First-principles data

HfNiRuSi2 [I-4m2]; PET-OMat-S (machine-learned potential); elastic constant C44 79.10 GPa; Poisson's ratio (Hill average) 0.310; longitudinal speed of sound in a polycrystal 5.714 km/s; transverse speed of sound in a polycrystal 3.000 km/s; elastic Debye temperature 409.5 K
HfAl3B8 [P6/mmm]; PET-OMAD-S (machine-learned potential); elastic constant C44 54.06 GPa; highest zone-centre vibration of the computed cell 948.9 cm⁻¹; energy of mixing from HfB2 and AlB2 in the P6/mmm structure 40.49 meV/atom; Poisson's ratio (Hill average) 0.247; longitudinal speed of sound in a polycrystal 8.019 km/s; transverse speed of sound in a polycrystal 4.646 km/s
LiTe2Y [R-3m]; PET-OMAD-S (machine-learned potential); elastic constant C44 19.06 GPa; Poisson's ratio (Hill average) 0.202; longitudinal speed of sound in a polycrystal 3.346 km/s; transverse speed of sound in a polycrystal 2.045 km/s; elastic Debye temperature 222.7 K
α2-trititanium aluminide, at 1.5 gigapascals; GGA-PBEsol; elastic constant C44 60.90 GPa; Poisson's ratio (Hill average) 0.290; longitudinal speed of sound in a polycrystal 6.869 km/s; transverse speed of sound in a polycrystal 3.733 km/s; elastic Debye temperature 493.0 K; vs expt.: Ti3Al (P63/mmc) at ambient pressure: C44 = 64.1 GPa (single crystal, rectangular parallelepiped resonance), Poisson's ratio = 0.31 (polycrystal, 298 K), Debye temperature = 495 K (polycrystal, calorimetric, specific heat)
Al2NiRh [P4/mmm]; PET-OMAD-S (machine-learned potential); elastic constant C44 112.4 GPa; Poisson's ratio (Hill average) 0.316; longitudinal speed of sound in a polycrystal 6.122 km/s; transverse speed of sound in a polycrystal 3.173 km/s; elastic Debye temperature 456.1 K
half-Heusler FeSbTa; GGA-PBEsol; elastic constant C44 80.90 GPa; Poisson's ratio (Hill average) 0.287; longitudinal speed of sound in a polycrystal 5.243 km/s; transverse speed of sound in a polycrystal 2.865 km/s; elastic Debye temperature 369.8 K
chalcopyrite silver gallium telluride; PET-OMAD-S (machine-learned potential); elastic constant C44 23.38 GPa; Poisson's ratio (Hill average) 0.332; longitudinal speed of sound in a polycrystal 3.397 km/s; transverse speed of sound in a polycrystal 1.703 km/s; elastic Debye temperature 183.0 K; vs expt.: longitudinal speed of sound = 2.99 km/s, Debye temperature = 212 K (chalcopyrite)
Al4SbAs3 [I-42m]; PET-OMAD-S (machine-learned potential); elastic constant C44 45.80 GPa; Poisson's ratio (Hill average) 0.264; Vickers hardness (empirical estimate) 5.257 GPa; longitudinal speed of sound in a polycrystal 5.292 km/s; transverse speed of sound in a polycrystal 2.997 km/s; elastic Debye temperature 342.4 K
wurtzite ZnS [P63mc], at 2.5 GPa; PET-OMAD-S (machine-learned potential); elastic constant C44 28.76 GPa; Poisson's ratio (Hill average) 0.325; longitudinal speed of sound in a polycrystal 5.553 km/s; transverse speed of sound in a polycrystal 2.826 km/s; elastic Debye temperature 355.6 K; vs expt.: ZnS (F-43m) at ambient pressure: transverse speed of sound = 2.78 km/s (from the shear modulus and density); ZnS (P63mc) at ambient pressure: C44 = 28.6 GPa, Poisson's ratio = 0.31 (single crystal); ZnS (phase not stated) at ambient pressure: Debye temperature = 315 K (calorimetric, limit T to 0 K); ZnS (sphalerite, F-43m) at ambient pressure: longitudinal speed of sound = 5.31 km/s
oldhamite (calcium sulphide), at 4 gigapascals; GGA-PBEsol; elastic constant C44 33.86 GPa; Poisson's ratio (Hill average) 0.247; longitudinal speed of sound in a polycrystal 7.048 km/s; transverse speed of sound in a polycrystal 4.083 km/s; elastic Debye temperature 487.8 K
CNNbV [P3m1]; SevenNet-0 (machine-learned potential); elastic constant C44 70.78 GPa; Poisson's ratio (Hill average) 0.329; longitudinal speed of sound in a polycrystal 7.735 km/s; transverse speed of sound in a polycrystal 3.903 km/s; elastic Debye temperature 596.4 K
Cu2SbSn [P-6m2]; PET-OMat-S (machine-learned potential); elastic constant C44 33.06 GPa; Poisson's ratio (Hill average) 0.346; longitudinal speed of sound in a polycrystal 3.724 km/s; transverse speed of sound in a polycrystal 1.807 km/s; elastic Debye temperature 224.7 K